CsBaTeF (P4/nmm)
functional: r2SCAN meta-GGA
calculated E_gap: 1.55 eV

C30H12O4 (P-1), at a pressure of 2 GPa
functional: HSE06+D3
calculated E_gap: 1.94 eV
expt.: C30H12O4 (P-1): optical gap 2.2 eV (film, UV-vis absorption onset)